* ordered LaCN₂Br₀.₅Cl₀.₅ (Pm, no. 6), 1:1 superlattice: DFT-PBEsol formation enthalpy -1.29 eV per atom
* Cs₂MoI₃Br₃ (P3̄m1, no. 164), 2:2 superlattice: DFT-PBEsol mean atomic volume 36.8 Å³ per atom
* Zn2Hg4TeSSe4 (Cm), 1 + 1 superlattice: DFT-PBEsol formation enthalpy -0.32 eV per atom
* TiCrMn (I4mm, no. 107): SCAN mean atomic volume 12.4 Å³ per atom
* ordered Sc₃Si₀.₅Ge₀.₅S₂ (Pmmm, no. 47), 1:1 superlattice: revTPSS (remark: doubtful: it includes the strain energy of another functional's geometry) formation enthalpy -1.64 eV per atom
* tetragonal NbRu: DFT-PBEsol calculated VBM–CBM gap 0.00 eV
* VWBC (Pmn21), 1 + 1 superlattice: PET-OMat-S (machine-learned potential) compression modulus 265 GPa
* VNiSi (P6₃/mmc, no. 194): DFT-PBEsol mean atomic volume 11.7 Å³ per atom
* ZrMnCoPb (F4̄3m, no. 216): DFT-PBEsol (remark: not the ground state) electronic density of states near the Fermi level (within about 0.4 eV) 1.178 states/eV per atom, spin polarisation near the Fermi level -50.92 %, highest spin magnetic moment among all atomic sites 2.877 μ_B
* CaAu₂Sn₂ (C2/m, no. 12): optB88-vdW (remark: doubtful: it includes the strain energy of another functional's geometry) formation enthalpy -0.40 eV per atom
* ZrTiMn2Co2 (P-4m2), 2 + 2 superlattice: PET-OMat-S (machine-learned potential) formation enthalpy -0.28 eV per atom
* Nb₄P₂BN (P6̄m2, no. 187), 2:2 superlattice: DFT-PBEsol mean atomic volume 13.5 Å³ per atom
* NbPd2 (Immm): PBEsol+DMFT maximum long-time d-shell magnetic moment in the paramagnetic phase 0.110 μ_B, largest equal-time local magnetic moment of any d shell 1.764 μ_B, quasiparticle mass renormalization 1.116
* ordered Zr₀.₅Ti₀.₅Te₂ (P2/m, no. 10): r²SCAN+D3(BJ) formation enthalpy -0.93 eV per atom
* NbS₂ (P6₃/mmc, no. 194): r²SCAN+D3(BJ) formation enthalpy -1.28 eV per atom [measured: NbS2 (phase not stated): formation enthalpy -356 kJ/mol (298.15 K)]
* NbCd₃ (Pm3̄m, no. 221): PET-OMat-S (machine-learned potential) mean atomic volume 20.1 Å³ per atom [measured: volume 18.72 Å³/atom (diffraction)]
* Sr₂MnZnO₂SeS (P3m1, no. 156), 1:1 superlattice: hybrid DFT (HSE06) reflectivity at 589 nm 13.38 %, refractive index at 589 nm 2.154, extinction coefficient at 589 nm 0.000, refractive index at 193 nm 2.431, extinction coefficient at 193 nm 0.902
* ZrNbGa (P4/nmm, no. 129): SCAN mean atomic volume 18.8 Å³ per atom
* Ti₂CdAu (P2₁/m, no. 11), 2:2 superlattice: DFT-PBEsol formation enthalpy -0.25 eV per atom
* Na₂NiCuAs₂ (P6̄m2, no. 187): OFR2 formation enthalpy -0.24 eV per atom
* YBiO3 (P3m1), 1 + 1 superlattice: DFT-PBEsol conduction-band effective mass 0.50 m0
* PtAg₃ (Pm3̄m, no. 221): rSCAN mean atomic volume 16.6 Å³ per atom
* Ca₂La₂Zn₂Al (R3m, no. 160), 4:4 superlattice: DFT-PBEsol electronic density of states near the Fermi level (within about 0.4 eV) 0.878 states/eV per atom
* Zr₂CoNiGe₂ (P2₁/c, no. 14), 2:2 superlattice: DFT (r2SCAN) calculated density 7.984 g/cm^3, average distance from each atom to its closest neighbor 2.510 Å, cell length a 7.783 Å, length of lattice vector b 7.267 Å, c-axis lattice parameter 6.551 Å, β (conventional cell) 90.09 degrees
* B19 TiAu: HISS (remark: doubtful) mean atomic volume 16.9 Å³ per atom [measured: TiAu (Pm-3m): volume 17.23 Å³/atom (diffraction)]
* PbAt₂, 2D slab, bilayer, 180° twist, At on top of Pb: hybrid DFT (HSE06) ionization potential 6.25 eV
* MgZnPN3 (Cm), 1 + 1 superlattice: hybrid DFT (HSE06) average distance between Zn and its 4 nearest neighbours 2.063 Å, average distance between Mg and its 4 nearest neighbours 2.070 Å
* NiPtAl4 (P4/mmm), 1 + 1 superlattice: DFT (LDA) calculated VBM–CBM gap 0.00 eV
* GeSe₂ (I4̄2d, no. 122): DD-PBE0 median photon energy of the optical transitions 5.532 eV
* MgCu₂SnSe₂S₂ (P2, no. 3), 1:1 superlattice: DFT-PBEsol formation enthalpy -0.55 eV per atom
* ordered Cs₀.₅Rb₀.₅CN (Pc, no. 7), 2:2 superlattice: DFT-PBEsol formation enthalpy -0.22 eV per atom
* ordered TiZn₀.₅Cd₀.₅Mg₂ (P4/mmm, no. 123), 1:1 superlattice: DFT (r2SCAN) (remark: not the ground state) magnetic moment 0.28 μB/atom